Relaxed structures from a DFT study of Si on O's site in MgAl2O4 (Fd-3m)

They can include metastable forms and reference structures, such as a clean host or a free molecule. Learned potentials proposed many of the starting structures, and made any amorphous part.

A periodic cell (Al24Mg12O47Si, charge -2), relaxed in r2SCAN with forces of up to 0.77 eV/Å left:
84
Lattice="-8.0847 -4.0424 4.0424 -4.0424 4.0424 8.0847 -4.0424 8.0847 -4.0424" pbc="T T T"
Al -4.041 6.055 -1.984
Al -6.09 8.038 -1.966
O -5.939 6.137 -1.902
O -9.948 3.842 -0.206
O -4.129 6.157 -0.072
O -5.947 7.946 -0.072
Al -2.05 2.034 -0.025
Al -8.045 4.048 0.012
O -7.814 5.909 0.019
Al -6.005 6.036 -0.005
O -3.915 1.879 0.126
O -6.063 4.137 0.094
Mg -11.574 4.58 0.55
Mg -7.028 9.118 0.987
Mg -7.048 1.036 1.068
O -10.213 1.936 1.912
O -2.124 1.884 1.916
O -7.8 4.074 1.872
Si -10.259 5.939 1.861
O -6.12 5.958 1.921
Al -10.114 0.026 2.011
O -3.937 0.067 1.96
Al -5.981 4.047 1.983
Al -8.019 6.089 2.028
O -8.229 -0.099 2.086
Al -4.009 2 2.051
O -5.878 2.165 2.097
O -4.087 3.936 2.139
O -12.329 3.844 2.177
O -8.118 8.109 2.184
Mg -9.206 3.284 2.918
Mg -5.062 7.064 3.088
Mg -5.154 -1.108 3.251
O -8.312 -1.894 3.813
O -10.039 -0.098 3.897
O -4.141 2.142 3.944
O -5.906 3.959 3.926
Al -8.114 0.054 4.011
O -6.262 0.28 3.993
Al -6.123 2.086 3.977
Al -3.994 4.02 4.041
O -8.113 6.253 4.01
O -9.944 8.111 4.004
Al -8.078 8.13 4.047
O -8.05 2.063 4.075
Al -12.114 4.047 4.079
Al -10.102 6.085 4.102
O -6.166 8.231 4.165
O -7.948 10.106 4.176
O -10.252 4.076 4.322
O -12.1 5.911 4.307
Mg -7.085 5.025 5.041
Mg -11.058 1.037 5.077
Mg -11.138 9.119 5.099
O -8.126 0.278 5.867
O -6.236 1.95 5.888
Al -8.147 2.086 6.002
O -3.923 4.13 5.997
O -10.203 5.958 6.003
Al -14.091 8.038 6.034
O -7.96 8.231 5.959
Al -6.073 0.075 6.06
Al -10.141 4.048 6.142
O -12.03 4.138 6.058
Al -12.128 6.037 6.119
O -6.001 6.185 6.124
O -10.027 2.164 6.247
O -8.199 3.958 6.219
O -14.025 6.137 6.183
O -12.197 7.945 6.177
Mg -8.881 -1.106 6.975
Mg -5.112 2.944 7.013
Mg -9.036 7.063 7.061
O -8.181 2.142 7.983
O -9.986 3.935 8.037
O -12.196 6.156 7.994
Al -10.075 2.001 8.117
Al -8.084 4.019 8.131
Al -14.108 6.054 8.083
O -10.165 0.067 8.187
O -11.999 1.88 8.21
O -6.128 4.13 8.202
O -10.21 1.883 10.001
Al -12.15 2.034 10.075

A periodic cell (Al24Mg12O47Si, atomic moments summing to 1 μB), relaxed in r2SCAN with forces of up to 0.28 eV/Å left:
84
Lattice="-8.0847 -4.0424 4.0424 -4.0424 4.0424 8.0847 -4.0424 8.0847 -4.0424" pbc="T T T"
Al -4.047 6.055 -1.975
Al -6.087 8.063 -1.97
O -5.964 6.149 -1.881
O -9.949 3.858 -0.193
O -4.133 6.172 -0.074
O -5.945 7.971 -0.072
Al -2.049 2.051 -0.019
Al -8.061 4.058 0.018
Al -6.026 6.063 0.015
O -3.919 1.89 0.118
O -6.128 4.161 0.129
O -7.9 5.965 0.113
Mg -11.681 4.478 0.444
Mg -7.047 1.022 1.028
Mg -7.046 9.114 1.001
Si -10.321 5.836 1.803
O -3.928 0.086 1.925
O -10.217 1.926 1.907
O -2.134 1.899 1.918
O -7.893 4.15 1.925
O -6.11 5.97 1.939
Al -10.106 0.025 2.019
Al -4.024 2.013 2.039
Al -6.019 4.046 2.02
O -8.206 -0.09 2.101
O -5.919 2.143 2.122
O -4.122 3.928 2.142
Al -7.957 6.117 2.063
O -12.317 3.859 2.175
O -8.161 8.053 2.165
Mg -9.13 3.107 2.994
Mg -5.075 -1.046 3.089
Mg -5.023 7.097 3.068
O -8.287 -1.885 3.837
O -10.024 -0.09 3.919
O -4.152 2.136 3.95
O -5.931 3.939 3.942
Al -8.097 0.012 4.028
Al -6.092 2.041 4
Al -4.023 4.03 4.048
O -8.153 6.234 3.972
O -9.959 8.053 3.963
O -6.194 0.17 4.106
O -8.008 1.951 4.116
Al -12.107 4.058 4.063
Al -8.068 8.137 4.057
O -6.174 8.229 4.149
O -10.2 4.15 4.231
O -12.011 5.965 4.225
Al -10.062 6.118 4.167
O -7.964 10.11 4.16
Mg -7.077 5.044 5.047
Mg -11.096 1.022 5.078
Mg -11.124 9.114 5.079
O -8.019 0.17 5.931
O -6.223 1.932 5.901
Al -8.124 2.041 6.033
O -3.922 4.147 6.026
O -11.996 4.161 5.997
O -10.185 5.97 6.014
Al -14.094 8.063 6.037
O -7.975 8.229 5.951
Al -6.046 0.102 6.078
Al -10.104 4.046 6.106
Al -12.11 6.063 6.099
O -5.992 6.201 6.133
O -10.003 2.143 6.205
O -8.183 3.939 6.194
O -14.006 6.149 6.16
O -12.197 7.971 6.18
Mg -9.035 -1.046 7.049
Mg -5.135 2.96 6.989
Mg -9.057 7.096 7.101
O -8.175 2.136 7.973
O -9.983 3.928 8.002
O -12.199 6.171 7.991
Al -10.085 2.013 8.101
Al -8.077 4.031 8.101
Al -14.099 6.055 8.077
O -10.2 0.086 8.196
O -12.007 1.89 8.205
O -6.098 4.147 8.202
O -10.207 1.899 9.99
Al -12.144 2.051 10.075

A periodic cell (Al24Mg12O47Si, charge +2), relaxed in r2SCAN with forces of up to 0.31 eV/Å left:
84
Lattice="-8.0847 -4.0424 4.0424 -4.0424 4.0424 8.0847 -4.0424 8.0847 -4.0424" pbc="T T T"
Al -4.065 6.069 -1.968
O -5.999 6.143 -1.853
O -9.953 3.884 -0.263
O -4.14 6.196 -0.075
O -5.977 7.982 -0.051
Al -2.043 2.053 0.002
Al -8.098 4.086 -0.042
Al -6.057 6.086 0.027
O -3.938 1.91 0.119
O -6.22 4.167 0.201
O -7.969 6.004 0.185
Mg -11.644 4.486 0.481
Mg -7.058 1.019 1.027
Mg -7.083 9.146 0.993
O -3.96 0.104 1.918
O -10.226 1.916 1.9
O -2.156 1.902 1.925
Al -10.096 0.014 2.033
Al -4.041 2.025 2.031
O -8.25 4.303 1.959
O -6.116 5.965 1.966
O -8.185 -0.091 2.135
Al -2.093 -0.012 2.067
O -5.985 2.173 2.143
O -4.133 3.936 2.139
Al -5.979 4.067 2.055
Si -10.003 5.108 2.112
Al -7.893 6.252 2.115
O -12.389 3.889 2.171
O -8.193 8.06 2.165
Mg -5.072 -1.042 3.049
Mg -4.983 7.137 3.043
Mg -9.068 2.867 3.064
O -8.229 -1.907 3.902
O -9.996 -0.089 3.946
O -4.18 2.151 3.937
O -5.973 3.95 3.93
O -10.164 4.316 3.864
O -9.963 8.053 3.933
Al -6.07 2.016 4.034
Al -12.164 4.088 4.024
O -8.117 6.298 4.008
Al -8.067 -0.048 4.064
Al -4.039 4.052 4.051
Al -8.049 8.19 4.08
O -6.16 8.242 4.14
O -6.153 0.081 4.187
O -7.956 1.864 4.175
O -11.941 6.004 4.162
Al -10.011 6.241 4.229
O -7.963 10.128 4.165
Mg -11.129 9.143 5.045
Mg -11.107 1.019 5.075
Mg -7.058 5.08 5.074
O -6.206 1.922 5.924
O -11.919 4.166 5.905
O -7.941 0.08 5.976
O -3.93 4.153 5.999
O -10.16 5.959 6.009
O -7.988 8.242 5.967
Al -6.053 0.084 6.075
Al -8.096 2.016 6.061
O -9.987 2.172 6.149
O -13.981 6.142 6.127
Al -12.102 6.085 6.068
O -12.177 7.981 6.148
O -8.2 3.949 6.16
Al -10.073 4.066 6.17
O -5.96 6.206 6.17
Mg -5.137 2.992 6.992
Mg -9.078 -1.042 7.058
Mg -9.084 7.135 7.143
O -8.191 2.148 7.952
O -9.99 3.933 8.006
O -12.199 6.193 7.983
Al -10.097 2.021 8.092
Al -8.076 4.049 8.095
Al -14.094 6.066 8.061
O -10.212 0.103 8.169
O -12.011 1.912 8.194
O -6.132 4.154 8.2
Al -10.062 -0.015 10.035
O -10.205 1.9 9.974
Al -12.128 2.052 10.089

A periodic cell (Al24Mg12O47Si, charge +4), relaxed in r2SCAN with forces of up to 0.20 eV/Å left:
84
Lattice="-8.0847 -4.0424 4.0424 -4.0424 4.0424 8.0847 -4.0424 8.0847 -4.0424" pbc="T T T"
Al -3.985 5.965 -1.97
O -5.833 6.265 -1.924
O -4.057 6.269 -0.15
O -5.849 8.051 -0.136
Al -2.076 2.028 0.045
Al -5.974 6.122 0.012
O -3.911 1.863 0.116
Mg -12.056 4.032 0.069
Al -8.03 4.137 0.07
O -6.127 4.225 0.123
O -7.897 6.041 0.147
O -10.071 4.276 0.211
Mg -7.077 1.019 1.041
Mg -7.032 9.126 1.029
Si -10.786 5.463 1.337
O -3.915 0.089 1.895
O -10.205 1.875 1.919
O -2.137 1.903 1.922
O -6.059 6.006 1.918
Al -10.075 -0.053 2.049
Al -4.047 2.019 2.034
Al -6.008 4.064 2.029
O -7.929 4.241 1.951
Al -7.874 6.116 2.036
Al -2.086 0.043 2.066
O -5.943 2.151 2.114
O -4.124 3.925 2.114
O -11.909 4.279 2.052
O -8.241 7.962 2.114
O -8.171 -0.172 2.167
Mg -5.038 -1.015 3.026
Mg -9.1 3.085 3.025
Mg -4.965 7.09 3.062
O -8.242 6.185 3.883
O -10.011 7.962 3.884
O -9.958 -0.172 3.954
Al -6.099 2.018 3.973
O -4.158 2.128 3.956
O -5.931 3.94 3.954
Al -4.033 4.024 3.999
Al -8.095 8.08 4.029
Al -8.069 0.024 4.055
O -6.182 0.083 4.131
O -8.019 1.902 4.106
Al -12.054 4.137 4.093
O -7.981 10.112 4.144
O -7.942 -2.026 4.181
O -10.173 4.241 4.197
O -11.977 6.042 4.228
O -6.189 8.164 4.154
Al -10.089 6.116 4.252
Mg -11.085 1.019 5.047
Mg -7.076 5.077 5.048
Mg -11.096 9.126 5.092
O -6.292 1.842 5.832
O -7.995 0.083 5.943
O -7.971 8.164 5.936
Al -6.101 0.056 6.024
Al -8.151 2.018 6.026
O -12.001 4.224 5.997
Al -10.095 4.064 6.117
O -3.91 4.141 6.131
O -10.206 6.005 6.066
O -10.01 2.15 6.182
O -8.17 3.94 6.194
Al -12.112 6.122 6.151
O -5.875 6.116 6.249
O -14.048 6.265 6.291
O -12.26 8.051 6.276
Mg -5.308 2.922 6.817
Mg -9.099 -1.015 7.086
Mg -9.062 7.09 7.16
O -8.168 2.128 7.966
O -10.011 3.924 8.001
Al -10.091 2.018 8.078
Al -8.126 4.024 8.091
Al -14.094 5.965 8.14
O -12.274 6.268 8.068
O -10.23 0.089 8.21
O -12.008 1.863 8.214
O -5.993 4.141 8.215
Al -10.058 0.043 10.04
O -10.202 1.902 9.988
Al -12.08 2.028 10.049

A periodic cell (Al24Mg12O47Si, charge -1, atomic moments summing to 0.5 μB), relaxed in r2SCAN with forces of up to 0.30 eV/Å left:
84
Lattice="-8.0847 -4.0424 4.0424 -4.0424 4.0424 8.0847 -4.0424 8.0847 -4.0424" pbc="T T T"
Al -4.05 6.057 -1.978
Al -6.09 8.055 -1.969
O -5.966 6.147 -1.885
O -9.948 3.854 -0.207
O -4.139 6.168 -0.073
O -5.951 7.963 -0.07
Al -2.05 2.047 -0.024
Al -8.051 4.05 0.016
Al -6.03 6.058 0.014
O -3.915 1.886 0.12
O -6.099 4.162 0.101
O -7.893 5.943 0.11
Mg -11.62 4.538 0.503
Mg -7.05 1.038 1.049
Mg -7.049 9.106 1.005
Si -10.289 5.872 1.837
O -3.93 0.078 1.943
O -10.22 1.936 1.904
O -2.126 1.893 1.917
O -7.817 4.097 1.898
O -6.111 5.961 1.937
Al -10.112 0.03 2.012
Al -4.012 2.008 2.043
Al -5.985 4.044 1.996
O -8.222 -0.09 2.086
O -5.888 2.156 2.102
O -4.096 3.932 2.141
Al -7.98 6.067 2.101
O -12.331 3.854 2.176
O -8.146 8.047 2.173
Mg -9.183 3.225 2.941
Mg -5.104 -1.055 3.14
Mg -5.04 7.084 3.081
O -8.303 -1.888 3.822
O -10.038 -0.09 3.903
O -4.143 2.137 3.945
O -5.91 3.947 3.934
Al -8.112 0.038 4.012
O -6.235 0.238 4.026
Al -6.113 2.067 3.982
Al -4.007 4.024 4.048
O -8.099 6.24 4.026
O -9.952 8.048 3.979
Al -8.076 8.134 4.049
O -8.037 2.017 4.088
Al -12.108 4.05 4.073
Al -10.025 6.068 4.144
O -12.014 5.944 4.231
O -6.172 8.235 4.153
O -7.963 10.109 4.161
O -10.226 4.098 4.307
Mg -11.076 1.037 5.074
Mg -7.062 5.016 5.063
Mg -11.12 9.106 5.075
O -8.099 0.238 5.89
O -6.232 1.922 5.893
Al -6.086 0.055 6.041
Al -8.143 2.067 6.012
O -3.924 4.139 6.012
O -12.023 4.162 6.024
O -10.187 5.961 6.012
Al -14.093 8.055 6.034
O -7.972 8.235 5.953
Al -10.129 4.044 6.139
Al -12.11 6.058 6.094
O -5.996 6.196 6.129
O -10.023 2.156 6.236
O -8.191 3.947 6.215
O -14.009 6.147 6.158
O -12.194 7.963 6.173
Mg -8.985 -1.055 7.021
Mg -5.13 2.951 6.994
Mg -9.044 7.084 7.084
O -8.179 2.137 7.982
O -9.984 3.932 8.028
O -12.197 6.167 7.985
Al -10.082 2.008 8.113
Al -8.077 4.024 8.118
Al -14.102 6.057 8.075
O -10.182 0.078 8.194
O -12.004 1.886 8.21
O -6.113 4.139 8.2
O -10.208 1.893 9.999
Al -12.148 2.047 10.076

A periodic cell (Al24Mg12O47Si, charge +1, atomic moments summing to 1.6 μB), relaxed in r2SCAN with forces of up to 0.14 eV/Å left:
84
Lattice="-8.0847 -4.0424 4.0424 -4.0424 4.0424 8.0847 -4.0424 8.0847 -4.0424" pbc="T T T"
Al -2.037 4.06 -2.026
Al -4.044 6.063 -1.975
Al -6.074 8.088 -1.963
O -5.942 6.178 -1.89
O -9.973 3.921 -0.116
O -4.13 6.184 -0.085
O -5.934 7.983 -0.073
Al -2.046 2.067 0
Al -8.049 4.058 0.025
Al -6.02 6.069 0.011
O -3.909 1.889 0.128
O -6.125 4.169 0.13
O -7.903 5.971 0.118
Mg -11.836 4.362 0.3
Mg -7.054 1.029 1.036
Mg -7.054 9.11 1.022
Si -10.372 5.773 1.768
O -3.911 0.097 1.926
O -10.233 1.922 1.904
O -2.129 1.911 1.93
O -7.9 4.158 1.928
O -6.099 5.977 1.939
Al -6.012 4.05 2.026
Al -7.93 6.089 2.037
O -8.218 -0.088 2.107
Al -4.022 2.021 2.05
O -5.922 2.15 2.127
O -8.225 7.999 2.132
O -12.253 3.922 2.163
O -4.122 3.931 2.152
Mg -9.136 3.1 3.002
Mg -5.058 -1.022 3.077
Mg -5.019 7.093 3.086
O -8.244 -1.877 3.893
O -10.031 -0.087 3.919
O -8.213 6.207 3.925
O -10.005 7.999 3.912
Al -8.115 0.035 4.023
Al -6.102 2.046 3.996
O -4.158 2.14 3.969
O -5.936 3.946 3.951
Al -8.1 8.124 4.038
O -6.207 0.162 4.104
O -8.023 1.953 4.115
Al -4.029 4.037 4.06
Al -12.112 4.058 4.089
O -6.207 8.223 4.138
O -7.988 10.126 4.149
O -10.209 4.158 4.238
O -12.019 5.97 4.235
Al -10.1 6.089 4.208
Mg -7.093 5.061 5.045
Mg -11.102 1.029 5.084
Mg -11.115 9.11 5.084
O -8.034 0.162 5.93
O -6.252 1.924 5.885
O -7.999 8.223 5.931
Al -6.102 0.112 6.035
Al -8.142 2.046 6.037
O -12.008 4.169 6.012
O -10.198 5.976 6.038
Al -10.112 4.05 6.126
O -3.926 4.162 6.085
Al -12.126 6.069 6.118
Al -14.099 8.088 6.063
O -10.011 2.149 6.216
O -8.186 3.946 6.202
O -14.027 6.178 6.194
O -5.983 6.196 6.154
O -12.21 7.983 6.203
Mg -5.184 2.942 6.955
Mg -9.061 -1.022 7.079
Mg -9.051 7.093 7.118
O -8.169 2.14 7.98
O -9.986 3.931 8.016
O -12.222 6.183 8.008
Al -10.088 2.021 8.116
Al -8.078 4.037 8.109
Al -14.113 6.062 8.093
O -10.212 0.097 8.228
O -12.01 1.889 8.228
O -6.054 4.162 8.211
O -10.207 1.911 10.009
Al -12.138 2.067 10.091

A periodic cell (Al24Mg12O47Si, charge +3, atomic moments summing to 0.5 μB), relaxed in r2SCAN with forces of up to 0.34 eV/Å left:
84
Lattice="-8.0847 -4.0424 4.0424 -4.0424 4.0424 8.0847 -4.0424 8.0847 -4.0424" pbc="T T T"
Al -3.987 6.043 -1.988
O -5.853 6.281 -1.919
O -4.077 6.267 -0.133
O -5.861 8.052 -0.123
Al -2.059 2.079 -0.018
Al -5.975 6.118 0.015
O -3.905 1.868 0.117
Al -7.983 4.105 0.058
O -6.093 4.223 0.112
O -10.032 4.182 0.215
O -7.905 6.006 0.168
Mg -7.06 1.04 1.027
Mg -7.041 9.116 1.047
Si -10.462 5.159 1.663
O -3.924 0.086 1.911
O -10.211 1.916 1.914
O -2.129 1.902 1.908
O -7.85 4.182 1.95
O -6.044 6.002 1.927
Al -4.029 2.017 2.034
Al -5.97 4.049 2.033
O -8.225 -0.093 2.081
Al -2.1 0.051 2.063
O -5.917 2.144 2.116
O -4.105 3.923 2.134
O -11.91 4.182 2.093
Al -7.86 6.077 2.067
O -8.259 7.926 2.104
Mg -5.055 -1.039 3.048
Mg -9.08 3.077 3.045
Mg -4.988 7.103 3.106
O -8.248 -1.895 3.876
O -10.043 -0.093 3.9
O -8.215 6.175 3.91
O -10.021 7.926 3.866
Al -8.117 -0.001 4.008
Al -6.094 2 3.985
O -4.148 2.118 3.962
O -5.919 3.921 3.955
Al -4.028 4.022 4.035
Al -8.106 8.091 4.018
Mg -8.005 -3.791 4.119
O -6.209 0.085 4.1
O -8.01 1.903 4.115
Al -12.067 4.105 4.141
O -6.226 8.23 4.113
O -11.957 6.006 4.22
O -7.975 10.186 4.15
O -10.175 4.182 4.275
Al -10.058 6.077 4.264
Mg -7.079 5.031 5.046
Mg -11.097 1.039 5.065
Mg -11.077 9.116 5.084
O -8.024 0.085 5.915
O -6.266 1.836 5.859
O -8.012 8.23 5.899
Al -6.143 0.016 5.981
Al -8.14 2 6.031
O -12.012 4.223 6.032
O -3.917 4.141 6.104
O -10.198 6.002 6.08
Al -12.11 6.118 6.149
O -5.987 6.189 6.138
Al -6.074 8.082 6.051
O -10.008 2.144 6.207
O -8.169 3.921 6.205
Al -10.091 4.048 6.155
O -14.044 6.282 6.271
O -12.248 8.052 6.264
Mg -5.237 2.877 6.888
Mg -9.076 -1.039 7.069
Mg -9.019 7.103 7.136
O -8.162 2.118 7.977
O -9.991 3.923 8.019
O -12.258 6.267 8.047
Al -10.09 2.017 8.095
Al -8.089 4.021 8.096
Al -14.113 6.043 8.138
O -10.213 0.086 8.2
O -12.007 1.868 8.219
O -6.02 4.141 8.207
Al -10.062 0.051 10.024
O -10.217 1.902 9.996
Al -12.142 2.079 10.066

A periodic cell (Al24Mg12O47Si, charge +6), relaxed in r2SCAN with forces of up to 0.23 eV/Å left:
84
Lattice="-8.0847 -4.0424 4.0424 -4.0424 4.0424 8.0847 -4.0424 8.0847 -4.0424" pbc="T T T"
Al -3.961 5.912 -1.947
O -5.819 6.294 -1.92
O -4.066 6.295 -0.147
O -5.855 8.086 -0.135
Al -7.978 4.104 0.046
Al -5.986 6.164 0.007
O -3.943 1.896 0.126
Al -2.126 2.046 0.05
O -10.196 4.197 0.082
O -6.112 4.252 0.111
O -7.922 6.022 0.117
Mg -7.051 1.03 1.024
Mg -7.05 9.19 1.038
Si -11.006 5.264 1.083
O -3.881 0.145 1.9
O -2.115 1.958 1.902
O -12.038 4.237 1.899
O -7.943 4.242 1.924
O -6.131 6.042 1.905
O -10.151 1.851 1.963
Al -4.044 2.065 2.031
Al -6.031 4.153 1.989
Al -8.01 6.15 1.974
O -10.073 6.233 1.98
Al -2.005 0.087 2.055
O -4.161 3.983 2.144
O -8.262 8.034 2.075
O -8.119 -0.153 2.237
O -5.961 2.194 2.16
Al -10.077 8.244 2.265
Mg -4.837 -1.165 2.831
Mg -9.062 3.075 3.024
Mg -4.968 7.084 3.024
O -8.298 6.27 3.804
O -4.191 2.168 3.926
Mg -8.235 11.673 3.862
O -10.031 -0.156 3.959
Al -6.066 2.275 3.983
Al -3.969 4.091 4
O -9.998 8.01 4.014
O -7.94 -1.928 4.091
Al -8.272 0.056 4.073
O -7.882 1.851 4.089
Al -12.071 4.13 4.134
O -5.948 4.082 4.075
Al -8.061 8.105 4.053
O -10.171 4.227 4.157
O -11.982 6.028 4.193
Al -10.119 6.116 4.157
O -6.122 8.097 4.197
O -7.868 9.92 4.246
Mg -7.21 5.372 4.952
Mg -11.13 1.068 5.062
Mg -11.061 9.173 5.123
O -6.144 1.908 5.826
O -7.851 0.104 5.869
Al -8.079 2.033 6.045
O -11.981 4.22 5.997
O -3.939 4.17 6.033
O -10.181 5.986 6.008
O -7.919 8.092 5.983
O -9.924 2.168 6.129
O -8.006 3.967 6.147
Al -10.088 4.086 6.077
Al -12.1 6.123 6.125
Mg -5.917 3.813 6.187
O -5.858 6.071 6.251
O -14.032 6.261 6.297
O -12.248 8.066 6.269
Mg -9.055 -0.982 7.073
Mg -9.1 7.09 7.143
Al -10.059 2.04 8.047
O -8.141 2.146 7.955
O -9.955 3.945 7.963
Al -8.095 4.055 8.103
O -12.244 6.267 8.054
O -10.189 0.116 8.195
O -11.956 1.923 8.197
O -6.06 4.18 8.156
Al -14.056 5.919 8.155
O -10.186 1.914 9.979
Al -12.032 2.058 10.05
Al -10.053 0.03 10.057
Al -14.117 3.997 10.124

A periodic cell (Al24Mg12O47Si, charge +5, atomic moments summing to 0.3 μB), relaxed in r2SCAN with forces of up to 0.19 eV/Å left:
84
Lattice="-8.0847 -4.0424 4.0424 -4.0424 4.0424 8.0847 -4.0424 8.0847 -4.0424" pbc="T T T"
Al -3.957 5.912 -1.948
O -5.81 6.283 -1.923
O -4.061 6.285 -0.142
O -5.853 8.07 -0.132
Al -7.979 4.119 0.034
Al -5.997 6.152 0.001
O -3.917 1.905 0.132
Al -2.083 2.05 0.056
O -10.194 4.185 0.081
O -6.112 4.247 0.11
O -7.933 6.03 0.097
Mg -7.052 1.037 1.029
Mg -7.04 9.185 1.04
Si -11.013 5.241 1.086
O -3.895 0.133 1.912
O -2.108 1.943 1.911
O -12.034 4.206 1.906
O -7.945 4.243 1.918
O -6.13 6.029 1.908
Al -10.061 -0.05 2.045
O -10.148 1.854 1.962
Al -4.035 2.064 2.032
Al -6.025 4.131 2.003
Al -8.007 6.146 1.965
O -10.084 6.2 1.998
Al -2.032 0.068 2.059
O -5.949 2.203 2.142
O -4.141 3.988 2.134
O -8.238 8.025 2.083
O -8.132 -0.159 2.2
Al -10.08 8.234 2.163
Mg -5.023 -0.959 3.024
Mg -9.062 3.081 3.026
Mg -4.965 7.078 3.023
O -8.304 6.266 3.801
O -4.155 2.173 3.926
Mg -8.25 11.666 3.85
O -9.96 -0.159 3.957
Al -6.049 2.155 3.987
Al -3.972 4.079 3.996
O -10.011 8.018 3.962
Al -8.079 8.108 4.038
O -7.973 -1.985 4.093
Al -8.144 0.063 4.056
O -7.913 1.896 4.109
O -5.944 4.037 4.065
Al -12.07 4.124 4.134
Al -10.132 6.13 4.137
O -10.176 4.23 4.153
O -11.996 6.023 4.186
O -6.125 8.095 4.192
O -7.865 9.92 4.244
Mg -7.202 5.354 4.925
Mg -11.089 1.056 5.049
Mg -11.08 9.189 5.113
O -7.89 0.119 5.896
O -6.154 1.933 5.863
Al -8.086 2.035 6.045
O -11.984 4.223 5.999
O -3.936 4.171 6.03
O -10.183 6 5.998
O -7.914 8.094 5.985
O -9.937 2.187 6.141
Al -10.082 4.097 6.075
Al -12.099 6.125 6.119
Mg -5.927 3.82 6.174
O -8.022 3.988 6.15
O -5.86 6.057 6.24
O -14.031 6.265 6.297
O -12.24 8.048 6.26
Mg -9.063 -0.971 7.074
Mg -9.091 7.085 7.144
O -8.151 2.161 7.948
O -9.958 3.967 7.963
Al -10.052 2.057 8.066
Al -8.096 4.057 8.118
O -12.245 6.27 8.051
O -10.185 0.13 8.205
O -11.955 1.917 8.199
O -6.068 4.171 8.16
Al -14.057 5.917 8.154
O -10.17 1.932 10
Al -12.027 2.054 10.047
Al -10.043 0.05 10.065

A periodic cell (Al24Mg12O47Si, charge +4), relaxed in r2SCAN with forces of up to 0.32 eV/Å left:
84
Lattice="-8.0847 -4.0424 4.0424 -4.0424 4.0424 8.0847 -4.0424 8.0847 -4.0424" pbc="T T T"
Al -4.034 6.058 -1.923
Al -6.049 8.123 -1.939
O -5.98 6.191 -1.834
Al -2.099 2.054 0.028
O -10.058 4.311 0.035
Al -5.932 6.115 0.045
O -4.096 6.192 -0.05
O -5.965 7.996 -0.049
O -3.924 1.926 0.091
Al -8.093 4.074 0.066
O -6.229 4.26 0.131
O -8.333 6.023 0.213
Mg -11.99 4.189 0.349
Si -10.205 6.002 0.682
Mg -7.081 1.034 1.016
Mg -7.076 9.137 1.063
O -3.839 0.181 1.839
O -10.221 1.901 1.929
O -2.107 1.946 1.907
O -6.169 6.021 1.902
Al -4.019 2.066 2.02
Al -6.05 4.087 2.03
O -7.965 4.223 1.959
Al -10.089 -0.007 2.059
O -5.942 2.149 2.135
O -4.156 3.954 2.122
Al -7.971 6.108 2.119
O -8.162 -0.125 2.162
O -12.245 3.928 2.209
O -8.243 7.989 2.186
Mg -4.95 -0.911 2.791
Mg -9.12 3.08 3.039
Mg -5.015 7.087 3.051
O -5.937 4.013 3.946
O -8.277 6.184 3.938
O -10.038 7.952 3.926
O -7.858 -1.958 4.033
O -9.94 -0.145 3.965
Al -8.082 0.029 4.049
O -4.175 2.148 3.951
Al -6.076 2.168 3.991
Al -4.016 4.07 4.025
O -7.932 1.891 4.093
Al -12.099 4.094 4.084
Al -8.117 8.096 4.09
O -6.143 -0.24 4.199
O -10.202 4.215 4.201
O -12.005 6.003 4.217
O -6.215 8.159 4.176
O -7.985 10.144 4.178
Al -10.131 6.081 4.252
Mg -11.063 1.006 5.086
Mg -7.07 5.121 5.083
Mg -11.128 9.103 5.102
O -6.202 1.865 5.82
O -7.962 0.127 5.943
Al -8.108 2.038 6.037
O -12.017 4.206 6.006
O -7.993 8.214 5.967
Al -6.086 0.083 6.123
Al -10.105 4.064 6.114
O -3.903 4.18 6.08
O -10.233 5.995 6.076
Al -12.147 6.1 6.135
O -9.972 2.158 6.177
O -8.152 3.946 6.177
O -5.878 6.168 6.249
O -14.074 6.253 6.29
O -12.268 8.022 6.263
Mg -5.188 2.944 6.886
Mg -9.058 -1.008 7.073
Mg -9.114 7.141 7.149
O -8.132 2.157 7.965
O -9.972 3.942 8.005
Al -10.074 2.033 8.065
Al -8.071 4.065 8.056
Al -14.14 5.952 8.137
O -12.31 6.247 8.064
O -10.209 0.107 8.2
O -11.995 1.908 8.2
O -5.973 4.193 8.198
O -10.177 1.934 9.966
Al -10.08 0.046 10.068
Al -12.078 2.056 10.058
